| Compound | Space group | System | Theory | Remark | Result | measured |
|---|---|---|---|---|---|---|
| M'-type ErTaO4 | - | - | PET-OMat-S (machine-learned potential) | - | volume 12.4 Å³ per atom | volume = 12.17 Å³/atom (diffraction) |
| Nb4MoGa | P4/mcc | - | MACE-MPA-0 (machine-learned potential) | - | formation energy 0.01 eV/atom | - |
| In4Hf2PbO12 | P1 | - | DFT-PBEsol | doubtful | directionally averaged hole effective mass (harmonic mean) 2.267 m_0 | - |
| cooperite (PtS) | - | +0.75% (001) biaxial strain | DFT-PBEsol | doubtful | directionally averaged hole effective mass (harmonic mean) 0.348 m_0 | - |
| Fe3Mn2 | I4/mmm | - | r2SCAN+rVV10 | - | net magnetization 1.83 μ_B/atom | - |
| ZrTa2Mo2C5 | C2/m | - | PET-OMat-S (machine-learned potential) | - | lowest zone-center optical phonon frequency (negative if imaginary) 100.4 cm⁻¹ | - |
| NiAuSn6 | R-3 | - | SevenNet-0 (machine-learned potential) | - | lowest zone-center optical phonon frequency (negative if imaginary) 32.47 cm⁻¹ | - |
| PdAuAg2Sn6 | P2 | - | DFT-PBEsol | - | formation energy -0.10 eV/atom | - |
| Ni4Ag | I4/m | - | DFT-r2SCAN | - | density 9.571 g cm⁻³; average distance from each atom to its closest neighbor 2.458 Å; a-axis lattice constant 5.756 Å; unit cell dimension c 3.589 Å; average distance from the Ni site to its 12 nearest neighbors 2.557 Å | - |
| NbWMn4 | P-3m1 | +3% (0001) biaxial strain | DFT-r2SCAN | - | εzz (z normal to the (0001) plane) -2.492 % | - |
| Ba3Co | Cmmm | - | DFT-PBEsol | - | near-Fermi-level density of states (DOS, window half-width ≈ 0.2 eV) 0.991 states/eV per atom; avg. Fermi velocity vF 2.559 10⁵ m/s | - |
| Ta2W7 | P-3m1 | - | MS2 | doubtful: it includes the strain energy of another functional's geometry | formation energy -0.08 eV/atom | - |
| B19 MoPt | - | - | PBEsol+DMFT | - | maximum long-time d-shell magnetic moment in the paramagnetic phase 0.083 μ_B; maximum instantaneous local moment of a d shell 1.759 μ_B; quasiparticle mass renormalization 1.085 | - |
| RuCu4Au4 | I4/mmm | - | DFT-HSE06 | - | net magnetization 0.23 μ_B/atom | - |
| IrPt | I41/amd | - | DFT-r2SCAN | - | volume 14.7 Å³ per atom | - |
| La3Ni2N3P2 | I4/mmm | - | DFT-PBEsol | - | bulk modulus K 157 GPa | - |